First-principles data

HfTi3O8 (Pmmm)
functional: MACE-MPA-0 (machine-learned potential)
volume: 11.2 Å³/atom

titania(B)
functional: r²SCAN
volume: 11.9 Å³/atom
measured: TiO2 (P42/mnm): volume 10.40 Å³/atom (diffraction)

Fe7W (Im-3m), applied [110]–[001] shear of +0.75%
functional: PW91
magnetic moment: 1.74 μB/atom

GaAlAs2 (P3m1)
functional: GGA-PBE
shear modulus (Hill average): 39.59 GPa
Young's modulus (Hill average): 98.71 GPa
elastic constant C11: 123.9 GPa
elastic constant C12: 42.60 GPa
elastic constant C13: 27.94 GPa